DFT results

- trigonal Nb2CN (space group P-3m1), P-3m1 chemical order, 25% hetero-pairs: PW91 (remark: doubtful: it includes the strain energy of another functional's geometry) relative energy taking the P-3m1 atomic ordering with 8% unlike-species pairs as zero -22.84 meV/atom
- Ta (space group Im-3m), at 2 GPa: PBE elastic modulus C44 80.17 GPa, ν (Hill average) 0.345, speed of sound (longitudinal, polycrystalline) 4.246 km s⁻¹, speed of sound (shear waves, polycrystal) 2.064 km s⁻¹, θD from the mean sound velocity 262.8 K [measured: Ta (Im-3m) at ambient pressure: Poisson's ratio 0.342 (fiber), longitudinal speed of sound 4240 m/s (293 K), transverse speed of sound 2036 m/s (293 K), Debye temperature 240 K (low-temperature value); Ta (cubic, Im-3m) at ambient pressure: C44 82.6 GPa (single crystal, 298 K)]
- SbB3N4 (space group Pmm2): GFN1-xTB (tight binding) (remark: without LO-TO splitting) maximum zone-center phonon frequency (no LO-TO splitting) 1607 cm⁻¹
- diarsenic triselenide (As2Se3), 2D sheet, uniaxially strained by +2.4% along a shortest lattice vector: HSE06+D3(BJ) electron affinity (EA) 4.4 eV
- PbCd3Se2Te2 (space group Cm): HSE06@PBE calculated minimum direct band gap 1.942 eV
- MgZnO2 (space group P3m1), P3m1 order with 17% unlike pairs: revPBE (remark: doubtful: it includes the strain energy of another functional's geometry) ΔHf -1.9 eV per atom
- monoclinic Hf2NbTi3C6 (space group C2/m), ε_biax = -2.4% in the (001) plane: r2SCAN lattice constant a 16.02 Å, b lattice parameter 3.085 Å, cell parameter along the c axis 5.498 Å, density 8.592 g cm⁻³, mean distance to the closest neighbouring atom 2.166 Å, minimum first-shell coordination distance d_min of Ti 2.141 Å
- orthorhombic Hf2CoPt3Si4 (space group C222): PET-OMat-S (machine-learned potential) bulk modulus B0 183 GPa
- rutile zinc(II) fluoride, under an applied pressure of 2.5 GPa: HSE06@PBE calculated energy band gap 6.1 eV [measured: ZnF2 (P42/mnm) at ambient pressure: band gap 7.0 eV]
- trigonal TiSiC2 (space group P3m1): PET-OMat-S (machine-learned potential) volume per atom 11 A^3/atom
- rock-salt zirconium(IV) carbide (space group Fm-3m): PBE volume per atom 13 A^3/atom [measured: volume 12.98 Å³/atom (298 K, diffraction)]
- monoclinic ordered CdSe0.5Te0.5 (space group Cm), +2% biaxial strain in (001), no Poisson relaxation: PBEsol+D3(BJ) calculated minimum direct band gap 0.259 eV